1. GaBr₂I in No. 12: DD-PBE0 calculated E_gap 4.7 eV
2. Sc₅Pt₄Sn in No. 123: AM05 (remark: doubtful: it includes the strain energy of another functional's geometry) formation enthalpy -1.0 eV/atom
3. Hf₂V₃Rh in No. 166, +1% biaxial strain in the (0001) plane: HSE06 calculated E_gap 0.0 eV
4. V₄FeZn in No. 123: r2SCAN (remark: doubtful: it includes the strain energy of another functional's geometry) formation enthalpy 0.0 eV/atom
5. MgZn6S6Se in R3m: HSE06 volume 21 Å3/atom
6. Si2H2Cl4 in P21/c, at 2 GPa: rVV10 lowest zone-center optical phonon frequency (negative if imaginary) 49.12 1/cm
7. La₃AsS in No. 11: r²SCAN+SOC DOS within ~0.2 eV of EF 0.872 states/eV per atom
8. moganite (SiO₂), -1.6% biaxial strain in the (010) plane: r2SCAN maximum first-shell bond length around oxygen 1.621 angstrom, (010) out-of-plane strain 0.091 %
9. InGa3P2As2 in R3m, at 8 GPa: HSE06 (remark: doubtful: the cell isn't fully relaxed) volume 21 Å3/atom
10. UO₂Br in No. 63, +1.6% uniaxial strain along [100]: rVV10 volume 21 Å3/atom; vs experimental value: unstrained UO2Br (Cmcm): volume 20.63 Å³/atom (diffraction)
11. Hg₂TlAlCl₄ in No. 8: PBEsol directionally averaged hole effective mass (harmonic mean) 0.209 m_0, Voigt–Reuss–Hill shear modulus 3.17 GPa, Hill-averaged Young's modulus 8.54 GPa, ν (Hill average) 0.347, aggregate compressional wave velocity VP 1.611 km s⁻¹, isotropic aggregate VS 0.779 km s⁻¹
12. TiWCSi in No. 160: r2SCAN unit-cell edge length a 3.074 angstrom, c-axis length 19.16 angstrom, density 8.634 g/cc, average distance from each atom to its closest neighbor 2.244 angstrom, shortest Ti–neighbor distance in the first coordination shell 2.098 angstrom, maximum first-shell bond length around titanium 2.098 angstrom
13. RuCoSi in P4/nmm: r2SCAN (remark: doubtful) elastic stiffness c44 103.8 GPa, ν (Hill average) 0.330, aggregate compressional wave velocity VP 6.286 km s⁻¹, isotropic aggregate VS 3.169 km s⁻¹, Debye temperature (elastic) 460.0 K
14. Ru₂NiAl₂ in No. 107, +2.4% uniaxial strain along [001]: PBEsol volume 13 Å3/atom
15. Na₂CdPbO₄ in No. 10: TPSSh calculated E_gap 1.5 eV
16. V₅S₄ in No. 87, +0.5% uniaxial strain along [001]: r2SCAN DOS within ~0.2 eV of EF 0.613 states/eV per atom, E(ε) − E(0) 0.264 meV/atom, uniaxial stress (+ tensile, − compressive) 1.139 GPa
17. V₇Ru in No. 139, -4.5% uniaxial strain along [001]: optB88-vdW DOS within ~0.2 eV of EF 0.980 states/eV per atom
18. Ni₃PtAg₅ in No. 44, spins ferromagnetic: PBEsol magnetic moment 0.1 μB per atom
19. Cd₅BeSe₄Te₂ in No. 156: PBEsol volume 28 Å3/atom
20. SiTe₂ in No. 122, at 6 GPa: HSE06 calculated lowest direct band-gap energy E_dir 1.153 eV
21. In₅GaAlAs₇ in No. 160: PET-MAD-S 1.6 (machine-learned potential) volume 22 Å3/atom
22. NiCu₆Al in No. 123: MN12-SX DOS within ~0.2 eV of EF 0.286 states/eV per atom
23. PbSiO₃ in No. 59, on the lattice of PbCO3: r²SCAN+rVV10 (remark: doubtful: two programs disagree under rev-vdW-DF2) electron effective mass m* 0.96 m_0
24. AgTaI₆ in No. 12, on the lattice of NaTaI6: LDA (remark: doubtful: the gap is so narrow that the bands may be crossed or inverted) calculated E_gap 0.1 eV